When rock-salt CaTe in Fm-3m (-1% uniaxial strain along [001]) is calculated with PET-MAD-S 1.6 (machine-learned potential), the mean atomic volume is 32.3 Å^3/atom. As measured, unstrained CaTe (Fm-3m) has a volume of 31.93 Å³/atom (diffraction).
When lithium niobate in C2/m, No. 12 (+0.5% isotropic strain within the (001) plane) is calculated with GGA-PBEsol, the direction-averaged hole mass mh (harmonic mean) is 1.488 mₑ, the energy difference ΔE with respect to the unstrained lattice is 0.230 meV/atom and the mean in-plane stress σ∥ (positive = tensile) is 1.239 GPa.